MACE-MPA-0 (machine-learned potential) predicts that Co6SiGe2 (P-62m) has an elastic constant C44 of 87.69 GPa, a ν_VRH of 0.339, a polycrystalline longitudinal sound velocity of 5.948 km/s, a transverse acoustic velocity vT in polycrystalline form of 2.937 km/s and a Debye temperature from elastic wave velocities of 437.2 K.
PBEsol predicts that FrScTe2 (P63/mmc) has an elastic constant C13 of 20.93 GPa, an elastic constant C33 of 66.76 GPa, an elastic constant C44 of 21.03 GPa, a ν_VRH of 0.260, a polycrystalline longitudinal sound velocity of 3.022 km/s and a transverse acoustic velocity vT in polycrystalline form of 1.720 km/s.
PET-OMat-S (machine-learned potential) predicts that Ta3W2Mo (P4/mmm, No. 123) has a K0 of 232 GPa.
PBEsol predicts that CsKHgSe2 (I-4m2, No. 119) has an elastic constant C44 of 1.48 GPa and a ν_VRH of 0.373.
r2SCAN-L gives rocksalt ScSe (under biaxial strain of +1.5% in the (110) plane) a density of states within about 0.2 eV of the Fermi energy of 0.661 states/eV per atom, a Fermi-surface average of vF of 6.041 10⁵ m/s, a strain energy of 4.145 meV atom⁻¹ and a mean biaxial stress (tension positive) of 2.208 GPa.
SevenNet-l3i5 (machine-learned potential) predicts that LiIrTe2 (P-3m1) has a Hill shear modulus of 21.35 GPa, a VRH-averaged elastic modulus E of 54.21 GPa, an elastic constant C11 of 102.2 GPa, an elastic constant C12 of 47.79 GPa, an elastic constant C13 of 31.39 GPa and an elastic constant C33 of 28.23 GPa.
r2SCAN gives Ba2AuAs (Fm-3m, No. 225) a lowest zone-center optical phonon frequency (negative if imaginary) of 56.50 cm⁻¹, an isotropic average of the lattice thermal conductivity tensor at 300 K of 1.004 W m⁻¹ K⁻¹ and a Tr(κL)/3 at 300 K with zero isotopic mass variance of 1.005 W m⁻¹ K⁻¹.
r2SCAN gives AlB2-type ScB2 a density of states within about 0.4 eV of the Fermi energy of 0.273 states/eV per atom, a free-carrier plasma energy averaged over all directions of 5.567 eV, a ħω_p,ab of 5.689 eV, a Drude plasma frequency for light polarized along c of 5.314 eV, a direction-averaged ρλ of 10.63 10⁻¹⁶ Ω m² and a ρλ figure of merit for basal-plane transport of 10.01 10⁻¹⁶ Ω m².
PBEsol predicts that Bi4O7 (P-1, No. 2) has a volume of 15.4 Å³ per atom. As measured, it has a volume of 15.47 Å³/atom (diffraction).
HISS+SOC predicts that K2CdSnS4 (I-4, No. 82) (at 1 GPa) has a calculated minimum vertical band gap of 3.376 eV.
LDA gives Y3Zn (P4/mmm, No. 123) a density of states within about 0.4 eV of the Fermi energy of 1.319 states/eV per atom.
PBEsol gives ordered Cd0.5Zn0.5S0.25Se0.75 (Amm2, No. 38) a hole conductivity effective mass (directional harmonic mean) of 0.198 m_e, a Hill shear modulus of 21.48 GPa, a VRH-averaged elastic modulus E of 57.62 GPa, a ν_VRH of 0.341 and a polycrystalline longitudinal sound velocity of 4.080 km/s.
LDA gives CdInGaSe2Te2 (C2, No. 5) (at 1 GPa) a volume of 28.1 Å³ per atom.
HISS gives B2 PdCu (under biaxial strain of -1% in the (111) plane) a lowest zone-center optical phonon frequency (negative if imaginary) of 205.9 cm⁻¹.
r2SCAN predicts that ordered Sn0.6Si0.3Ge0.1 (R3m, No. 160) (at 6 GPa) has a lowest zone-center optical phonon frequency (negative if imaginary) of 26.56 cm⁻¹.
PBEsol predicts that Sc2InYN4 (Cmmm) has a volume of 12.3 Å³ per atom.
r2SCAN gives BeSe (P42/mnm, No. 136) (-2% [001] uniaxial strain) a volume of 17.9 Å³ per atom.
r2SCAN+D3(BJ) predicts that SiHF3 (Cmc21, No. 36) has a calculated VBM–CBM gap of 9.08 eV.
PBEsol gives Pd5In7 (I4mm, No. 107) a volume of 20.1 Å³ per atom.
rVV10 predicts that VHfS3Se (P3m1, No. 156) has a volume of 21.3 Å³ per atom.
PBEsol predicts that Ba2BiNbO6 (C2/m, No. 12) (+0.8% [001] uniaxial strain) has a static dielectric constant κ of 153.4.
r2SCAN predicts that YRhNiB2C (I-4m2, No. 119) has a length of lattice vector a of 3.611 Å, a c of 10.54 Å, a ρ_calc of 6.866 g/cm³ and a mean nearest-neighbor separation of 1.887 Å.
HISS gives Rb2Zn2OSeS (Cm, No. 8) a polycrystalline longitudinal sound velocity of 3.689 km/s, a transverse acoustic velocity vT in polycrystalline form of 2.147 km/s and a Debye temperature from elastic wave velocities of 249.3 K.
HSE06 gives AsTe (I4/mmm, No. 139) a density of states within about 0.2 eV of the Fermi energy of 0.266 states/eV per atom and a Fermi-surface average of vF of 14.23 10⁵ m/s.
SevenNet-l3i5 (machine-learned potential) gives CsO4Br (F-43m, No. 216) a Hill shear modulus of 2.88 GPa, a VRH-averaged elastic modulus E of 7.77 GPa, an elastic constant C11 of 14.60 GPa, an elastic constant C12 of 5.70 GPa, an elastic constant C44 of 2.13 GPa and a ν_VRH of 0.351.
r2SCAN+D3(BJ) gives PbBrI (R-3m) (remark: without LO-TO splitting) a maximum zone-center phonon frequency (no LO-TO splitting) of 134 cm⁻¹.
HSE06 gives Cu2CrScO4 (P2/m, No. 10) (at the lattice parameters of Cu2CrGaO4) a net magnetization of 0.00 Bohr magnetons per atom.
PBEsol gives ZnGeO3 (R-3, No. 148) (at the lattice parameters of ZnSnO3) a lowest zone-center optical phonon frequency (negative if imaginary) of 47.38 cm⁻¹.
BEEF-vdW predicts that RbCuTe (P63/mmc) has a volume of 33.0 Å³ per atom.
HSE06 predicts that ordered Zn0.5Hg0.5O (C2/c, No. 15) (under biaxial strain of -4.5% in the (001) plane) has a calculated VBM–CBM gap of 2.28 eV.
BEEF-vdW predicts that LaNi3Zn2 (P6/mmm, No. 191) has a density of states within about 0.2 eV of the Fermi energy of 0.545 states/eV per atom.
HSE06+D3(BJ) gives ZrPt2Se5Te (Cm) a ΔHf of -0.70 eV atom⁻¹.